DFT-PBE gives Mg₄LaFe (space group P6̄2m) a highest spin moment of any atom of 2.550 μB.
DFT-r2SCAN predicts that TiNb₂CN₂ (space group P3m1) (uniaxially strained by -2.4% along [112̄0]) has a near-Fermi-level density of states (DOS, window half-width ≈ 0.2 eV) of 0.416 states/eV per atom, an E_strained − E_unstrained of 6.527 meV atom⁻¹ and an axial stress under uniaxial loading (tensile positive) of -8.895 GPa.
RPBE predicts that GaPSe₄ (space group I4̄) has a computed direct gap Eg,dir of 1.943 eV.
PBE0@PBE predicts that Sr3Si2P4 (space group C2/c) (on the lattice of Sr3Si2As4) has a computed band gap Eg of 2.33 eV.
DFT-r2SCAN predicts that Al2AsSb (space group R3m) has a volume per atom of 26.1 Å3/atom.
PET-OMat-S (machine-learned potential) gives TaNbRu5Pt (space group Pmm2) a bulk modulus of 256 GPa.
SevenNet-0 (machine-learned potential) gives ordered HfGe₀.₅Si₀.₅O₄ (space group I4̄) a bulk modulus of 226 GPa.
Stillinger-Weber (force field) gives CdZn₂SSe₂ (space group Cm) (uniaxially strained by -1% along [100]) an E_strained − E_unstrained of 0.720 meV atom⁻¹ and an axial stress under uniaxial loading (tensile positive) of -1.001 GPa.
PET-OMat-S (machine-learned potential) gives CuAl2B6 (space group C2/m) (-1.2% biaxial strain in the (001) plane) a volume per atom of 8.4 Å3/atom.
PET-OMat-S (machine-learned potential) predicts that Na₂VCS (space group P6̄m2) has a volume per atom of 20.1 Å3/atom.
rev-vdW-DF2 gives TiPtSe₂Te₂ (space group P3̄m1) a magnetization M of 0.05 μB per atom.
DFT-PBEsol gives a freestanding sheet of TeMoO₆ a wavenumber of the lowest-lying optical phonon at the Brillouin zone centre (negative if imaginary) of 77.21 1/cm.
When WMoS2Se2 (alloy, P63/mmc) is measured, the optical gap is 1.74 eV (nanostructure, UV-Vis absorbance). DFT-HSE06 predicts that WMoS2Se2 (space group Pm) (+2% biaxial strain in the (001) plane) has a computed direct gap Eg,dir of 1.698 eV.
DFT-PBE gives Ge₂Si (space group C2/m) (at p = 4 GPa) a wavenumber of the lowest-lying optical phonon at the Brillouin zone centre (negative if imaginary) of 80.72 1/cm.
PBE+U gives K₃Na₃CoO₄ (space group P6₃mc) a lattice constant a of 8.425 Å and a c lattice constant of 6.027 Å.
PBEsol+D3(BJ) gives SbAsF₆ (space group Pm) (remark: doubtful: it includes the strain energy of another functional's geometry) a ΔHf of -2.16 eV atom⁻¹.
As measured, unstrained Mn0.50Zn0.50 (alloy, β1, CsCl type, Pm-3m) has an ordered moment of 3.4 μB (for Mn, canted, total Mn moment, neutron diffraction). DFT-r2SCAN predicts that B2 MnZn ((001) in-plane biaxial strain of +1.6%) has a near-Fermi-level density of states (DOS, window half-width ≈ 0.4 eV) of 0.391 states/eV per atom, a highest spin moment of any atom of 3.831 μB, an E_strained − E_unstrained of 0.539 meV atom⁻¹ and a mean in-plane normal stress in the tension-positive convention of 0.549 GPa.
DFT-PBEsol predicts that a sheet of Nb2S3Se has a ⟨dNN⟩ of 2.477 Å, a geometric thickness (center to center of the outermost atoms) of 3.278 Å, a lattice constant a of 3.332 Å, a unit-cell parameter b of 5.771 Å and a mean distance between the niobium site and the 6 closest atoms of 2.492 Å.
DFT-PBE predicts that HfZrTi2O8 (space group C2/m) (-1.5% uniaxial strain along [001]) has an E_strained − E_unstrained of 1.227 meV atom⁻¹ and an axial stress under uniaxial loading (tensile positive) of -2.107 GPa.
GW (G0W0 from PBEsol) predicts that Mg₂PCl (space group R3m) has a computed band gap Eg of 1.16 eV.
PW91 predicts that LuBiAl₂O₆ (space group Fm3̄m) has a hole effective mass (harmonic mean over directions) of 0.905 m₀.
MACE-MPA-0 (machine-learned potential) gives VWSi₄ (space group F222) a Hill shear modulus of 163.1 GPa and an aggregate Young's modulus Y (VRH) of 400.6 GPa.
PET-MAD-S 1.6 (machine-learned potential) predicts that Sc3PbC (space group Pm-3m) (+1.5% biaxial strain in the (001) plane) has a volume per atom of 19.3 Å3/atom.
DFT-PBE predicts that a freestanding sheet of Fe₂AsI (ΔL/L0 = +1% along the in-plane direction orthogonal to a shortest lattice vector, other dimensions clamped) has a computed band gap Eg of 0.00 eV.
DFT-PBEsol gives chalcopyrite-type zinc tin phosphide (+3% strain along the [001] axis, no transverse cell relaxation) an E_strained − E_unstrained of 6.519 meV atom⁻¹ and an axial stress under uniaxial loading (tensile positive) of 3.210 GPa.
DFT-PBEsol gives nickel(III) phosphate (space group P3₁21) a highest spin moment of any atom of 1.891 μB.
DFT-PBEsol predicts that WReO₆ (space group Cmmm) has a near-Fermi-level density of states (DOS, window half-width ≈ 0.4 eV) of 0.215 states/eV per atom.
r²SCAN+rVV10 predicts that orthorhombic zinc silicon nitride (space group Pna2₁) (uniaxially strained by +0.5% along [100]) has an electron band mass of 0.34 m₀.
PBE0 gives Mg2Hf3O8 (space group P63mc) a computed band gap Eg of 6.82 eV.
DFT-PBE predicts that MgTa2O6 (space group P42/mnm) has a ΔHf of -2.85 eV atom⁻¹.
DFT-PBE gives PtPdNi₂Si₄ (space group Pm) (uniaxially strained by +0.75% along [010]) a lattice constant a of 5.405 Å, a unit-cell parameter b of 3.489 Å, a c lattice constant of 5.864 Å, a mass density of 7.978 g/cm³, a ⟨dNN⟩ of 2.363 Å and a minimum first-shell distance around Pd of 2.357 Å.
As measured, unstrained PbSiO3 (alamosite, P2/c) has a size of the birefringence of 0.021 (single crystal, at 589 nm). As measured, unstrained PbSiO3 (amorphous) has a refractive index of 1.915 (at 589 nm). PBE+D3(BJ) predicts that lead metasilicate (space group Pm3̄m) (+1.6% biaxial (111) strain at constant perpendicular cell length) has an average ε∞ of 5.931, a directionally averaged long-wavelength refractive index of 2.435 and an optical birefringence (extraordinary minus ordinary) of 0.002.